First-principles data

| compound | space group | system | theory | remark | result | observed |
|---|---|---|---|---|---|---|
| Sc<sub>2</sub>PbTiO<sub>6</sub> | R3 | (0001) biaxial strain, ε<sub>∥</sub> = +3.6%, ε<sub>⊥</sub> = 0 | DD-r2SCANH | - | calculated lowest direct band-gap energy E<sub>dir</sub> 4.397 eV | - |
| HfTiNbC3 | I4mm | - | r2SCAN | - | crystallographic density D<sub>x</sub> 8.678 g/cm^3; nearest-neighbor distance averaged over all atoms 2.186 Å; cell parameter a 3.182 Å; c lattice constant 13.43 Å; mean distance between the titanium site and the 6 closest atoms 2.233 Å | - |
| Na<sub>3</sub>InP<sub>2</sub>O<sub>8</sub> | C2/m | - | PBEsol | - | static dielectric constant κ 12.7 | - |
| Rb<sub>3</sub>KO<sub>2</sub> | P-4m2 | - | LDA | - | mean atomic volume 22.5 Å^3/atom | - |
| SrLaNb<sub>2</sub>O<sub>6</sub> | I-42m | - | PBEsol | - | lowest optical phonon frequency at Γ (imaginary shown as negative) -66.72 cm^-1 | - |
| BaHfN2 | I-42d | - | r2SCAN | - | crystallographic density D<sub>x</sub> 7.456 g/cm^3; nearest-neighbor distance averaged over all atoms 2.231 Å; cell parameter a 5.957 Å; c lattice constant 8.632 Å; average bond length from Hf to its 4 closest atoms 2.054 Å | - |
| V<sub>3</sub>S<sub>4</sub>Se<sub>2</sub> | P3m1 | - | rVV10 | - | formation energy per atom -0.87 eV/atom | - |
| Sr2OTe | P4/nmm | - | r2SCAN | without LO-TO splitting | maximum zone-center phonon frequency (no LO-TO splitting) 396 cm^-1 | - |
| FeCdSn<sub>2</sub>SbAs<sub>3</sub> | Cm | - | PBEsol | not the ground state | mean atomic volume 27.0 Å^3/atom | - |
| CGe<sub>2</sub>Si<sub>5</sub> | P3m1 | applied [11-20]–[1-100] shear of +2.25% | MACE-MPA-0 (machine-learned potential) | - | lowest optical phonon frequency at Γ (imaginary shown as negative) 73.26 cm^-1 | - |
| Mg<sub>3</sub>ZrAu<sub>4</sub> | Im-3m | lattice parameters set to Mg<sub>3</sub>ZrIr<sub>4</sub> values | HISS+SOC | - | density of states N(E) averaged over approximately E<sub>F</sub> ± 0.2 eV 0.378 states/eV per atom | - |
| h-TiAl<sub>2</sub> | - | - | LDA | - | mean atomic volume 15.1 Å^3/atom | volume = 16.09 Å³/atom (diffraction) |
| CoCu8 | I4/mmm | - | r2SCAN | - | crystallographic density D<sub>x</sub> 9.118 g/cm^3; nearest-neighbor distance averaged over all atoms 2.529 Å; cell parameter a 7.590 Å; c lattice constant 3.587 Å; mean distance between the copper site and the 12 closest atoms 2.532 Å | - |
| Ti<sub>2</sub>S<sub>3</sub>Te | P3m1 | - | HSE06 | doubtful: it includes the strain energy of another functional's geometry | formation energy per atom -1.29 eV/atom | - |
| Mg<sub>2</sub>CoSn | P6<sub>3</sub>/mmc | under uniaxial strain of -1% in the [11-20] direction | HSE06 | without LO-TO splitting | maximum zone-center phonon frequency (no LO-TO splitting) 296 cm^-1 | - |
| ZrIr2Pd | P4/mmm | - | PBEsol | - | formation energy per atom -0.70 eV/atom | - |
| Sr<sub>2</sub>Ca<sub>2</sub>Bi<sub>2</sub>S | I4/mmm | under uniaxial strain of -1.5% in the [001] direction | TASK | - | calculated energy gap 1.82 eV | - |
| HfScRh<sub>2</sub>Cu<sub>2</sub>Si<sub>4</sub> | C222 | - | PET-MAD-S 1.6 (machine-learned potential) | - | mean atomic volume 14.7 Å^3/atom | - |
| CaLaFe<sub>2</sub>C<sub>2</sub> | Imma | - | r2SCAN | - | crystallographic density D<sub>x</sub> 5.276 g/cm^3; nearest-neighbor distance averaged over all atoms 2.247 Å; cell parameter a 4.876 Å; b-axis length 4.880 Å; c lattice constant 16.65 Å; average bond length from Ca to its 13 closest atoms 3.111 Å | - |
| YInSc2Te2 | P4mm | +0.8% biaxial strain in the (001) plane | PBEsol | - | lowest optical phonon frequency at Γ (imaginary shown as negative) 37.31 cm^-1 | - |
| HfZrS<sub>3</sub>Se | Pm | under uniaxial strain of -2% in the [001] direction | r2SCAN+D3(BJ) | - | mean atomic volume 23.0 Å^3/atom | - |
| AlSiP | R3m | - | r2SCAN | - | Debye temperature Θ<sub>D</sub> from the average sound velocity 592.1 K | - |
| Rh4Cu | I4/m | - | r2SCAN | - | cell parameter a 5.957 Å; c lattice constant 3.762 Å; crystallographic density D<sub>x</sub> 11.82 g/cm^3; nearest-neighbor distance averaged over all atoms 2.648 Å; average bond length from Cu to its 12 closest atoms 2.661 Å | - |
| In5P2Sb3 | Imm2 | - | PET-MAD-S 1.6 (machine-learned potential) | - | compression modulus 50 GPa | - |
| Sr<sub>2</sub>SnI<sub>6</sub> | C2/m | +3% (001) biaxial strain | PET-OMat-S+D3(BJ) (machine-learned potential) | - | mean atomic volume 45.0 Å^3/atom | - |
| YHf2N3 | P-3m1 | - | r2SCAN+D3(BJ)-ATM | - | mean atomic volume 12.3 Å^3/atom | - |
| 1T-SnS<sub>2</sub> | - | - | PET-OMAD-S+D3(BJ) (machine-learned potential) | - | mean atomic volume 21.0 Å^3/atom | - |
| Y<sub>2</sub>Ag<sub>2</sub>Ga | Cmmm | - | MACE-MPA-0 (machine-learned potential) | - | VRH shear modulus G 18.96 GPa; VRH-averaged elastic modulus E 51.63 GPa; isotropic Poisson ratio (VRH) 0.361; v<sub>L</sub> (polycrystal) 3.596 km s⁻¹; transverse sound velocity v<sub>t</sub> of the polycrystalline aggregate 1.675 km s⁻¹; Debye temperature Θ<sub>D</sub> from the average sound velocity 198.1 K | - |
| AlB2-type HfB<sub>2</sub> | P6/mmm | under uniaxial strain of +1% in the [1-100] direction | rSCAN | - | density of states N(E) averaged over approximately E<sub>F</sub> ± 0.2 eV 0.092 states/eV per atom; E<sub>strained</sub> − E<sub>unstrained</sub> 1.771 meV/atom; uniaxial stress (tension positive) 5.730 GPa | - |
| AgPbAsO<sub>4</sub> | P-1 | - | PBEsol | without LO-TO splitting | maximum zone-center phonon frequency (no LO-TO splitting) 776 cm^-1 | - |
| NbV<sub>2</sub>Si<sub>6</sub> | C222 | - | HISS | - | calculated energy gap 0.00 eV | - |
| Sr<sub>2</sub>MgN<sub>6</sub>C<sub>6</sub>O<sub>6</sub> | R-3 | - | r2SCAN | without LO-TO splitting | maximum zone-center phonon frequency (no LO-TO splitting) 1577 cm^-1 | - |